Calculated properties

1. sodium lutetium scandium oxide Na4Lu3ScO8 (space group C2, monoclinic): DFT-r2SCAN atomic volume 12.4 Å^3/atom
2. knock-on displacement of Cd in GaP at a strain of −2.5%: VASP (LDA) threshold displacement energy (TDE) 10.7 eV, min. incident e⁻ energy for displacement 395 keV, energy stored in the Frenkel pair 4.44 eV, activation barrier for pair recombination 0.522 eV
3. crystal of ZnTe grown at anion share 0.23 and a temperature of 1000 °C, with phosphorus doping of 10^19.23 per cm³: HSE (33% exact exchange) defect energies in mass action (remark: in holes, at the solubility limit) common logarithm of the doping limit per cubic centimetre 19.63
4. cesium thallium fluoride CsTlF2 (space group P21/c, monoclinic), (011) surface plane: r2SCAN+rVV10 E_surf 0.21 J/m²
5. rhombohedral potassium metaniobate (space group R3m, rhombohedral): the study of doping limits (r2SCAN, against HSE06's band edges) p-type Fermi-level pinning energy above the valence-band maximum 1.16 eV, E_CBM − E_pin for n-type doping -0.81 eV
6. Pt supported on Co-covered Ir(111) at 200°C under an external strain of −2%: VASP (RPBE) d-band centre position E_d -2.52 eV, energy change of the most favourable swap with the second atomic layer 0.79 eV, C–O stretching frequency of atop CO 2062 cm^-1, desorption temperature T_des 161 K
7. cesium copper scandium bromide CsCu2ScBr6 (space group P1, triclinic): r2SCAN+rVV10 atomic volume 29.0 Å^3/atom
8. Ba-La-Cu compound BaLaCu4 (space group P6/mmm, hexagonal): DFT-r2SCAN theoretical density 6.50 g/cm^3, formation energy with respect to competing phases 30 meV per atom, E_coh 3.68 eV atom⁻¹, density of states at the Fermi level 0.63 per eV per atom
9. tantalum oxide phosphate (TaO(PO4)) (space group P4/n, tetragonal): DFT-HSE06 computed lowest direct bandgap 5.98 eV
10. CaNi2 (space group P6/mmm): DFT-r2SCAN atomic volume 17.7 Å^3/atom
11. Pa2As3Se (space group P4/nmm, tetragonal): DFT-r2SCAN heat of formation -1.19 eV atom⁻¹
12. NV⁻ in (−0.4, −0.4, 0)%-strained diamond: our DFT code (PBE) zero-phonon energy E_ZPL 1.909 eV, radiative decay time 27.6 ns, z component of the Stark dipole 2.97 D
13. crystal of SnS grown at anion share 1 and a temperature of 550 °C, with sodium doping of 10^19.6 per cm³: HSE (33% exact exchange) defect energies in mass action log10 of the p-type carrier density in 1/cm³ 19.64, common logarithm of the compensating charge per cubic centimetre 15.4, supersaturation Δμ -0.105 eV
14. sodium lanthanum telluride NaLaTe2 (space group R-3m, rhombohedral): r2SCAN+rVV10 heat of formation -1.65 eV atom⁻¹
15. titanium rhodium arsenide TiRhAs (space group Pnma, orthorhombic), (210) surface plane: learned potential, on a structure that it relaxed and DFT didn't E_ads(H) (MLIP relaxation and energy) -0.67 eV
16. GaNbTe (space group P4/nmm): DFT-r2SCAN atomic volume 21.6 Å^3/atom
17. barium copper sulfide BaCu2S2 (space group Pnma, orthorhombic): DFT-HSE06 computed electronic band gap 2.07 eV [observed: band gap = 2.3 eV (α)]
18. barium platinum arsenide BaPt2As2 (space group P4/mmm, tetragonal): DFT-r2SCAN atomic volume 22.0 Å^3/atom
19. crystal of SnSe grown under hydrogen at 10^0 bar, anion share 1 and a temperature of 500 °C, with thallium doping of 10^20.2 per cm³: VASP (PBEsol) log10 of the p-type carrier density in 1/cm³ 20.29, acceptor level E_A 0.00121 eV, common logarithm of the compensating charge per cubic centimetre 14.63, supersaturation Δμ -0.353 eV
20. ErTaOs2 (space group P4/mmm): DFT-r2SCAN theoretical density 17.35 g/cm^3, formation energy with respect to competing phases -9 meV per atom, density of states at the Fermi level 0.15 per eV per atom
21. Lu-Zr-Mo compound LuZr2Mo6 (space group P-3m1, trigonal), (0001) surface plane: DFT-PBE E_surf 2.09 J/m²
22. calcium nickel arsenide CaNi2As2 (space group I4/mmm, tetragonal): DFT-PBE computed electronic band gap 0.00 eV [observed: band gap = 0 eV (a metal, no gap)]
23. B19 WIr: DFT-r2SCAN computed electronic band gap 0.00 eV
24. Cu2ZnSiO4 (space group C2/c): DFT-r2SCAN r2SCAN electronic dielectric constant 5.48
25. barium strontium antimonide Ba2SrSb2 (space group Pnma, orthorhombic): DFT-r2SCAN theoretical density 4.72 g/cm^3, formation energy with respect to competing phases 46 meV per atom, E_coh 3.44 eV atom⁻¹
26. Pa-Ir-Zn compound PaIrZn (space group Pnma, orthorhombic): DFT-PBEsol theoretical density 14.70 g/cm^3, density of states at the Fermi level 0.89 per eV per atom
27. SiO2: α-quartz with 1 N and 3 O added, in charge state −1, structure 2f1f37: our DFT code (PBEsol) net change in energy since the start -1.97 eV
28. γ-Zn3(PO4)2 (space group P21/c): DFT-r2SCAN heat of formation -2.13 eV atom⁻¹ [observed: Zn3(PO4)2 (phase not stated): formation enthalpy = -2899.5 kJ/mol, or -2.3116 eV/atom (298 K)]
29. iron ruthenium silicide Fe4RuSi5 (space group P4/mmm, tetragonal): DFT-r2SCAN magnetization M 0.00 μ_B/atom
30. GaP with 37% GaAs, doped with 10^19.15 cm⁻³ Be, grown at 950 °C with anion share 0.4: our DFT code (r2SCAN) log10 of the p-type carrier density in 1/cm³ 19.15, acceptor level E_A 0.0322 eV, supersaturation Δμ -0.623 eV
31. Al4AsSb3 film of thickness 1.4 µm and doping density 3 × 10^16 cm^-3: DFT-PBEsol mixing energy relative to the binary end members 23.0 meV per atom
32. lead cadmium fluoride Pb2CdF6 (space group P21/c, monoclinic): DFT-r2SCAN magnetization M 0.00 μ_B/atom